Computed values

- BeF4Fe (I-4, No. 82): PBE+U electronic dielectric constant 1.73, wavenumber of the lowest optical phonon at the Γ point 50 cm⁻¹, highest optical phonon frequency for q → 0 including the nonanalytic term 850 cm⁻¹
- BeF4Ge (P21/m, No. 11): r2SCAN electronic dielectric constant 2.42
- CuLu2S4Tl (Cmcm, No. 63): r2SCAN electronic dielectric constant 7.23
- rhombohedral AsI3 (R-3): r2SCAN electronic dielectric constant 6.08 [measured: electronic permittivity 3.9 (along c)]
- S4SiSr2 (Ama2, No. 40): r2SCAN electronic dielectric constant 4.33, wavenumber of the lowest optical phonon at the Γ point 41 cm⁻¹, highest optical phonon frequency for q → 0 including the nonanalytic term 543 cm⁻¹
- BeFO3P (R3, No. 146): r2SCAN electronic dielectric constant 1.76, wavenumber of the lowest optical phonon at the Γ point 80 cm⁻¹, highest optical phonon frequency for q → 0 including the nonanalytic term 1368 cm⁻¹
- Ni7O8 (Fm-3m, No. 225): PBE+U electronic dielectric constant 5.77, wavenumber of the lowest optical phonon at the Γ point 150 cm⁻¹, highest optical phonon frequency for q → 0 including the nonanalytic term 609 cm⁻¹
- KCrCl3 (C2/c): PBEsol+U electronic dielectric constant 4.32, wavenumber of the lowest optical phonon at the Γ point -30 cm⁻¹, highest optical phonon frequency for q → 0 including the nonanalytic term 335 cm⁻¹
- AlHTe (Pmn21): HSE06 electronic dielectric constant 4.32, wavenumber of the lowest optical phonon at the Γ point 48 cm⁻¹, highest optical phonon frequency for q → 0 including the nonanalytic term 1935 cm⁻¹
- Be3O13P4 (P1, No. 1): r2SCAN electronic dielectric constant 2.33, wavenumber of the lowest optical phonon at the Γ point 60 cm⁻¹, highest optical phonon frequency for q → 0 including the nonanalytic term 1355 cm⁻¹
- BaLi4Te3 (P4/mmm, No. 123): r2SCAN electronic dielectric constant 5.37, wavenumber of the lowest optical phonon at the Γ point 46 cm⁻¹, highest optical phonon frequency for q → 0 including the nonanalytic term 387 cm⁻¹
- lithium fluoroborate (Cmcm, No. 63): r2SCAN electronic dielectric constant 1.86
- zinc-blende beryllium selenide (F-43m, No. 216): r2SCAN electronic dielectric constant 5.58 [measured: electronic permittivity 6.1]
- BFS (P3m1, No. 156): r2SCAN electronic dielectric constant 3.90
- CoK2Te2 (Ibam, No. 72): PBEsol+U electronic dielectric constant 5.67, wavenumber of the lowest optical phonon at the Γ point 46 cm⁻¹, highest optical phonon frequency for q → 0 including the nonanalytic term 210 cm⁻¹
- BeCN2 (R3m, No. 160): r2SCAN electronic dielectric constant 3.50
- NBT (Cmc21, No. 36): r2SCAN electronic dielectric constant 5.33
- Br3H2NP (P-1, No. 2): r2SCAN electronic dielectric constant 4.04
- disodium oxalate (P-1, No. 2): HSE06 electronic dielectric constant 2.17, wavenumber of the lowest optical phonon at the Γ point 116 cm⁻¹, highest optical phonon frequency for q → 0 including the nonanalytic term 1807 cm⁻¹
- AgAl5S8 (F-43m): r2SCAN electronic dielectric constant 5.95, wavenumber of the lowest optical phonon at the Γ point 95 cm⁻¹, highest optical phonon frequency for q → 0 including the nonanalytic term 483 cm⁻¹
- lanthanum metaborate (R3, No. 146): HSE06 electronic dielectric constant 3.47, wavenumber of the lowest optical phonon at the Γ point 148 cm⁻¹, highest optical phonon frequency for q → 0 including the nonanalytic term 1211 cm⁻¹
- C5H7S2Cl (P21/m, No. 11): r2SCAN electronic dielectric constant 3.43
- Ce2O5U (R-3m, No. 166): PBEsol+U electronic dielectric constant 5.19, wavenumber of the lowest optical phonon at the Γ point 83 cm⁻¹, highest optical phonon frequency for q → 0 including the nonanalytic term 551 cm⁻¹
- cesium magnesium hexacyanoferrate(II) (Fm-3m, No. 225): r2SCAN electronic dielectric constant 2.88